First-principles data

Crystal & Symmetry & System & lab value & Functional & Remark & Result \\
\hline
V$_{6}$Sr$_{2}$O$_{13}$ & No. 8 & - & - & PBE+U & - & enthalpy of formation -2.69 eV/atom \\
Zn3BN3 & P4/mmm & - & - & SevenNet-0 (machine-learned potential) & - & C$_{11}$ 283.6 GPa; C$_{12}$ 78.15 GPa; C$_{13}$ 81.48 GPa; C$_{33}$ 274.1 GPa; C$_{44}$ 51.67 GPa \\
NiCrAs$_{2}$Se$_{6}$ & No. 5 & - & - & r2SCAN+rVV10 & - & net magnetization 0.19 μ_B/atom \\
Zr$_{2}$CS$_{2}$ & No. 139 & on the lattice of Ti2CS2 & - & HSE & - & computed band-gap energy 0.00 eV \\
Y$_{2}$GaSc$_{2}$N$_{5}$ & No. 139 & -0.5% uniaxial strain along [100] & - & GGA-PBEsol & doubtful: the gap is so narrow that the bands may be crossed or inverted & computed band-gap energy 0.10 eV \\
Hf2NbTi2C5 & R3m & +1.5% biaxial strain in the (0001) plane & - & GGA-PBE & - & DOS near E$_{F}$ (about ±0.2 eV) 0.234 states/eV per atom; ΔE vs. the undeformed cell 8.427 meV/atom; average in-plane stress (tensile positive) 7.860 GPa \\
GaB2N2P & P3m1 & - & - & MACE-MPA-0 (machine-learned potential) & - & K$_{0}$ 183 GPa \\
CsCl-type MnPd & - & - & - & r²SCAN & - & net magnetization 0.00 μ_B/atom \\
tin monoxide (SnO) & No. 225 & - & SnO (P4/nmm): volume = 18.13 Å³/atom (296 K, diffraction) & rev-vdW-DF2 & - & cell volume per atom 16.5 Å^3/atom \\
titanium dioxide (TiO$_{2}$) & No. 62 & -1% biaxial strain in the (010) plane & unstrained TiO2 (anatase, I41/amd): smallest direct gap = 3.98 eV (experiment quoted from earlier work) & GGA-PBE & - & computed minimum direct band gap 3.100 eV \\
ordered Hf$_{0.4}$Zr$_{0.6}$S$_{1.4}$Se$_{0.6}$ & No. 156 & +3% biaxial strain in the (0001) plane & - & rev-vdW-DF2 & - & ΔE vs. the undeformed cell 18.26 meV/atom; average in-plane stress (tensile positive) 4.118 GPa \\
ordered CeCd$_{0.5}$Hg$_{0.5}$O$_{3}$ & No. 155 & +3.6% biaxial strain in the (11-20) plane & - & GGA-PBEsol & - & lattice strain perpendicular to the (11$\bar{2}$0) planes -4.062 % \\
α-aluminum & - & - & volume = 16.60 Å³/atom (diffraction) & GGA-PBE & - & cell volume per atom 16.3 Å^3/atom \\
Zr$_{3}$La$_{2}$K$_{2}$O$_{10}$ & No. 139 & - & - & GGA-PBE & - & CBM effective mass 1.13 m0 \\
ordered Zr$_{0.5}$Ti$_{0.5}$O$_{2}$ & No. 8 & -0.8% uniaxial strain along [010] & unstrained Zr0.5Ti0.5O2 (alloy, Pbcn): band gap = 3.65 eV (diffuse reflectance at room temperature) & DFT-LDA & - & computed minimum direct band gap 3.290 eV \\
Li$_{2}$H$_{2}$OS & No. 6 & - & - & GW (G0W0@PBE) & - & computed band-gap energy 5.34 eV \\
TiSiC2 & R3m & +1% biaxial strain in the (0001) plane & - & GGA-PBEsol & without LO-TO splitting & top zone-centre optical mode 745 cm⁻¹ \\
ordered Zr$_{0.25}$Ti$_{0.75}$Si$_{2}$ & No. 21 & +0.5% biaxial strain in the (001) plane & - & GGA-PBE & - & longest Ti bond length in the first coordination shell 2.868 Å; lattice strain perpendicular to the (001) planes -0.167 % \\
Ga2SeS & - & sheet & - & PBE+D3(BJ) & - & CBM effective mass 0.19 m0 \\
Al$_{7}$CuCo$_{4}$Rh$_{2}$ & No. 38 & +3.6% shear strain between [100] and [010] & - & GGA-PBEsol & doubtful & τ 4.848 GPa \\
CuPt-ordered In2PAs & R3m & - & - & GFN1-xTB (tight binding) & without LO-TO splitting & top zone-centre optical mode 327 cm⁻¹ \\
manganese telluride (MnTe) & No. 194 & - & ordered moment = 5 μB (NiAs type, for Mn) & GGA-PBEsol & - & max. atomic spin moment m$_{s}$ 3.744 Bohr magnetons \\
Rh$_{3}$V & No. 221 & - & - & SevenNet-0 (machine-learned potential) & - & lowest zone-center optical phonon frequency (negative if imaginary) 103.0 cm⁻¹ \\
ordered Sn$_{0.125}$Si$_{0.875}$ & No. 215 & on the lattice of GeSi7 & - & MACE-MPA-0 (machine-learned potential) & - & K$_{0}$ 108 GPa \\